{"formula": "Ir8 Mn1", "sg": "I4/mmm", "xc": "MACE-MPA-0 (machine-learned potential)", "lowest optical phonon at the zone centre (negative if imaginary) [cm⁻¹]": 98.61}
{"formula": "Br2 I1 In1", "sg": "Cm", "xc": "rVV10", "volume [Å³ per atom]": 34.8}
{"formula": "MgO2", "sg": "Pa-3", "xc": "HSE06", "calculated band gap [eV]": 6.56, "experiment": "MgO2 (Pa-3): optical gap = 4.41 eV (nanostructure, UV-Vis absorption)"}
{"formula": "Br2 Cs1 F2 Rb1", "sg": "I4mm", "xc": "optPBE-vdW", "elastic Debye temperature [K]": 146.5}
{"formula": "Al3 Nb1 Pd2", "sg": "P4/mmm", "xc": "r²SCAN", "resistivity times mean free path, ρλ (along c) [10⁻¹⁶ Ω m²]": 13.23}
{"formula": "Hf1 O1", "sg": "P-62m", "xc": "PBEsol", "density of states within about 0.2 eV of the Fermi level [states/eV per atom]": 0.033}
{"formula": "Hf1 O8 Si1 Sn2", "sg": "Cmm2", "xc": "PBEsol", "electron effective mass [electron masses]": 0.31}
{"formula": "Ta1 W1", "sg": "Cmm2", "xc": "r²SCAN", "electron-phonon coupling constant λ": 0.419, "electrons' mean free path at 300 K [nm]": 9.242}
{"formula": "CsInCdBr6", "sg": "P312", "xc": "DD-r²SCANH", "calculated band gap [eV]": 5.59}
{"formula": "S1 Te5 W3", "sg": "Cm", "xc": "DD-r²SCANH", "calculated band gap [eV]": 1.27}
{"formula": "Ir1 Pt1 Si1", "sg": "F-43m", "xc": "BLYP", "remark": "without LO-TO splitting", "highest zone-center phonon [cm⁻¹]": 322}
{"formula": "Co2 Ge1 Zn2", "sg": "P-3m1", "xc": "SCAN", "formation energy [eV per atom]": -0.03}
{"formula": "2H-WS2", "sg": "P63/mmc", "case": "applied [0001]–[11-20] shear of +1.2%", "xc": "HLE17", "calculated band gap [eV]": 1.22, "experiment": "unstrained WS2 (P63/mmc): band gap = 1.3 eV (approximate)"}
{"formula": "MgTaRh2", "sg": "Fm-3m", "xc": "SG4", "volume [Å³ per atom]": 15.1}
{"formula": "Rh1 Ti1", "sg": "Cmcm", "case": "fixed VRh cell", "xc": "HSE06", "calculated band gap [eV]": 0.00, "experiment": "unstrained Rh1 Ti1 (phase not stated): band gap = 0 eV (a metal, no gap)"}
{"formula": "PdIn2", "sg": "Fm-3m", "xc": "SCAN+rVV10", "remark": "doubtful", "density of states within about 0.4 eV of the Fermi level [states/eV per atom]": 0.315}